Calculated properties

r²SCAN+U, scaled to measurement run on monoclinic SrCdB8O14 (Pm, no. 6) finished: Mn²⁺ luminescence energy from r2SCAN+U = 2.34 eV
r2SCAN meta-GGA run on hexagonal TaC (P63/mmc, no. 194) finished: formation energy per atom = -0.7 eV/atom [measured: TaC (Fm-3m): formation enthalpy -144.1 kJ/mol (compiled thermochemical value)]
r2SCAN meta-GGA run on LuCoC (P42/mmc) finished: bulk modulus B = 145 GPa
r2SCAN meta-GGA run on rhombohedral CsMgBeAl7V2O18 (R3m, no. 160) finished: mean atomic volume = 12 Å3/atom
r2SCAN meta-GGA run on BaLaGe2 (Pmmn) finished: crystallographic density D_x = 5.86 g/cc, cohesive energy = 4.24 eV/atom, Fermi-level density of states = 0.579 per eV per atom
r²SCAN+rVV10 run on tetragonal Ba2O (P4/nmm, no. 129) finished: magnetization M = 0.0 μB per atom
r2SCAN meta-GGA run on orthorhombic GeS (Pmc21, no. 26) finished: crystallographic density D_x = 3.79 g/cc, decomposition energy (negative if stable) = 74 meV/atom, cohesive energy = 3.64 eV/atom [measured: GeS (Pnma): cohesive energy 715 kJ/mol (heats of formation); GeS (amorphous): density 3.31 g/cm³]
r2SCAN meta-GGA run on orthorhombic BaPtSn2 (Cmcm, no. 63), (010) face finished: work function = 2.0 eV
r²SCAN+rVV10 run on cubic Ag3Al2V3O12 (Ia-3d, no. 230) finished: elastic shear modulus = 49 GPa, Young's modulus = 131 GPa
an optimally tuned hybrid with spin-orbit coupling run on tetragonal Ba8Sb5I (I-4, no. 82) finished: computed bandgap energy = 1.5 eV
r2SCAN meta-GGA run on cubic Ti8N7 (P4332, no. 212) finished: crystallographic density D_x = 5.27 g/cc, decomposition energy (negative if stable) = 4 meV/atom, cohesive energy = 6.61 eV/atom, Fermi-level density of states = 0.44 per eV per atom
r²SCAN+rVV10 run on trigonal AcO (P-3m1, no. 164) finished: crystallographic density D_x = 8.73 g/cc, cohesive energy = 6.33 eV/atom, Fermi-level density of states = 0.272 per eV per atom